Computed values

Ni3InAs [P-6m2]
functional: PBEsol, at 300 K with vibrations
finite-temperature volume V at 300 K (DFT-PBEsol, vibrations included): 14.06 Å³/atom

InCd [P4/mmm]
functional: PBEsol, at 300 K with vibrations
finite-temperature volume V at 300 K (DFT-PBEsol, vibrations included): 24.05 Å³/atom

Hg2CuMg3Sr3 [P-62m]
functional: PBEsol, at 300 K with vibrations
finite-temperature volume V at 300 K (DFT-PBEsol, vibrations included): 27.82 Å³/atom

Sm2SbN [P4/nmm]
functional: PBEsol, at 300 K with vibrations
finite-temperature volume V at 300 K (DFT-PBEsol, vibrations included): 23.76 Å³/atom

KW2O6 [P4/mmm]
functional: PBEsol, at 300 K with vibrations
finite-temperature volume V at 300 K (DFT-PBEsol, vibrations included): 12.84 Å³/atom

filled skutterudite Pt4UGe12
functional: PBEsol, at 300 K with vibrations
finite-temperature volume V at 300 K (DFT-PBEsol, vibrations included): 18.67 Å³/atom

ZnPd2AuO6 [Cmmm]
functional: PBEsol, at 300 K with vibrations
finite-temperature volume V at 300 K (DFT-PBEsol, vibrations included): 11.41 Å³/atom

beta-LiPb [Pm-3m]
functional: PBEsol, at 300 K with vibrations
finite-temperature volume V at 300 K (DFT-PBEsol, vibrations included): 22.28 Å³/atom
experimental value: volume 21.84 Å³/atom (diffraction)

CaC6 [R-3m]
functional: PBEsol, at 300 K with vibrations
finite-temperature volume V at 300 K (DFT-PBEsol, vibrations included): 10.39 Å³/atom

ErS [Fm-3m]
functional: PBEsol, at 300 K with vibrations
finite-temperature volume V at 300 K (DFT-PBEsol, vibrations included): 19.75 Å³/atom
experimental value: volume 20.15 Å³/atom (diffraction)

Hf3BN [R-3m]
functional: PBEsol, at 300 K with vibrations
finite-temperature volume V at 300 K (DFT-PBEsol, vibrations included): 14.42 Å³/atom

C40 titanium disilicide
functional: PBEsol, at 300 K with vibrations
finite-temperature volume V at 300 K (DFT-PBEsol, vibrations included): 13.97 Å³/atom
experimental value: TiSi2 (Fddd): volume 14.14 Å³/atom (diffraction)